First-principles data

Task: estimate the DFT-r2SCAN result for TiMo5Sb2 [P-4m2] (with the lattice vectors of TiV5Sb2).
Answer: resistivity from phonons at 300 K (in the basal plane) 13.59 μΩ cm, resistivity from phonons at 300 K (along c) 17.86 μΩ cm, electron-phonon coupling constant λ 0.414 and electrons' mean free path at 300 K 7.415 nm

Q: What does DFT-r2SCAN give for SrCa2Zn2Ga2 [R-3m]?
A: The resistivity from phonons at 300 K (in the basal plane) is 38.15 μΩ cm, the resistivity from phonons at 300 K (along c) is 64.79 μΩ cm, the electron-phonon coupling constant λ is 0.338 and the electrons' mean free path at 300 K is 7.699 nm.

Task: estimate the DFT-PBEsol result for Lu2WMo [P4mm] (on the lattice of Sc2WMo).
Answer: resistivity from phonons at 300 K (in the basal plane) 18.68 μΩ cm, resistivity from phonons at 300 K (along c) 28.28 μΩ cm, electron-phonon coupling constant λ 0.380 and electrons' mean free path at 300 K 6.239 nm

Task: estimate the DFT-r2SCAN result for HfTiB4 [P6/mmm] (1 + 1 superlattice) (remark: doubtful: two programs disagree under PBEsol).
Answer: resistivity from phonons at 300 K (in the basal plane) 5.297 μΩ cm, resistivity from phonons at 300 K (along c) 7.695 μΩ cm and electron-phonon coupling constant λ 0.121

Task: estimate the DFT-r2SCAN result for Hf4SiP [I422].
Answer: resistivity from phonons at 300 K (in the basal plane) 44.41 μΩ cm, resistivity from phonons at 300 K (along c) 8.564 μΩ cm, electron-phonon coupling constant λ 0.207 and electrons' mean free path at 300 K 11.50 nm

Task: estimate the DFT-r2SCAN result for Ga2AlN2P [P3m1] (remark: doubtful).
Answer: resistivity from phonons at 300 K (in the basal plane) 32.90 μΩ cm, resistivity from phonons at 300 K (along c) 47.33 μΩ cm, electron-phonon coupling constant λ 0.154 and electrons' mean free path at 300 K 40.45 nm

Task: estimate the DFT-r2SCAN result for HfGe [P6_3/mmc] (wurtzite starting geometry).
Answer: resistivity from phonons at 300 K (in the basal plane) 42.62 μΩ cm, resistivity from phonons at 300 K (along c) 11.89 μΩ cm, electron-phonon coupling constant λ 0.096 and electrons' mean free path at 300 K 28.53 nm
As measured, HfGe (Pnma) has a resistivity of 160 μΩ cm (polycrystal, 293 K, four-probe).

Q: What does DFT-r2SCAN give for ScMoSnN [P-6m2]?
A: The resistivity from phonons at 300 K (in the basal plane) is 23.18 μΩ cm, the resistivity from phonons at 300 K (along c) is 877.8 μΩ cm, the electron-phonon coupling constant λ is 0.577 and the electrons' mean free path at 300 K is 7.231 nm.

Task: estimate the DFT-r2SCAN result for YSc3Pd4 [P4/mmm].
Answer: resistivity from phonons at 300 K (in the basal plane) 13.28 μΩ cm, resistivity from phonons at 300 K (along c) 15.31 μΩ cm, electron-phonon coupling constant λ 0.397 and electrons' mean free path at 300 K 6.649 nm

Q: What does DFT-PBEsol give for Mg3ZnAl3Ge2 [P-62m]?
A: The resistivity from phonons at 300 K (in the basal plane) is 23.06 μΩ cm, the resistivity from phonons at 300 K (along c) is 20.00 μΩ cm, the electron-phonon coupling constant λ is 0.431 and the electrons' mean free path at 300 K is 8.559 nm.

Q: What does DFT-r2SCAN give for CaLaZn2As2 [P-3m1]?
A: The resistivity from phonons at 300 K (in the basal plane) is 90.17 μΩ cm, the resistivity from phonons at 300 K (along c) is 114.0 μΩ cm, the electron-phonon coupling constant λ is 0.748 and the electrons' mean free path at 300 K is 2.457 nm.

Task: estimate the DFT-r2SCAN result for W2Ru3Pt3 [P-6m2].
Answer: resistivity from phonons at 300 K (in the basal plane) 27.69 μΩ cm, resistivity from phonons at 300 K (along c) 22.39 μΩ cm, electron-phonon coupling constant λ 0.379 and electrons' mean free path at 300 K 6.118 nm

Task: estimate the DFT-r2SCAN result for Ta4Mo [I4/m].
Answer: resistivity from phonons at 300 K (in the basal plane) 24.42 μΩ cm, resistivity from phonons at 300 K (along c) 14.61 μΩ cm, electron-phonon coupling constant λ 0.697 and electrons' mean free path at 300 K 3.947 nm

Q: What does DFT-PBEsol give for Ti3RhAl3Sn2 [P-62m] (remark: doubtful)?
A: The resistivity from phonons at 300 K (in the basal plane) is 193.4 μΩ cm, the resistivity from phonons at 300 K (along c) is 359.7 μΩ cm, the electron-phonon coupling constant λ is 1.782 and the electrons' mean free path at 300 K is 1.019 nm.

Q: What does DFT-r2SCAN give for VW7 [P4/mmm]?
A: The resistivity from phonons at 300 K (in the basal plane) is 4.891 μΩ cm, the resistivity from phonons at 300 K (along c) is 5.285 μΩ cm, the electron-phonon coupling constant λ is 0.198 and the electrons' mean free path at 300 K is 22.66 nm.

Task: estimate the DFT-PBEsol result for Y3Rh2Ag [P4/mmm] (with the lattice vectors of Sc3Rh2Ag).
Answer: resistivity from phonons at 300 K (in the basal plane) 14.14 μΩ cm, resistivity from phonons at 300 K (along c) 18.34 μΩ cm, electron-phonon coupling constant λ 0.360 and electrons' mean free path at 300 K 8.343 nm